First-principles data

Compound; Space group; System; Functional; Remark; Result; experiment
LaInO3; P63/mmc; +2.4% biaxial strain in the (0001) plane; HSE06+BSE; -; refractive index at 589 nm with excitons 2.120; -
nine-layer rhombohedral BaRuO3; -; -3.6% strain applied along the [11-20] axis; r2SCAN; -; "lattice constant a 5.762 Å; lattice constant c 21.70 Å; density 7.044 g/cm³; mean distance to the nearest neighbour 2.140 Å; shortest distance from Ru to its first shell of neighbours 1.954 Å; longest distance from Ru to its first shell of neighbours 2.011 Å"; unstrained BaRuO3 (R-3m): a = 5.755, c = 21.621 Å (diffraction)
AgH4MoNS4; I-4, tetragonal; -; HSE06+D3; -; volume 16.6 Å³/atom; -
In3Ga3P4Sb2; P3m1; +1.5% shear strain between [11-20] and [1-100]; HISS+SOC; doubtful: the result may have an error that comes from the set-up or the analysis; "energy relative to the unstrained cell 1.114 meV/atom; shear stress 0.860 GPa"; -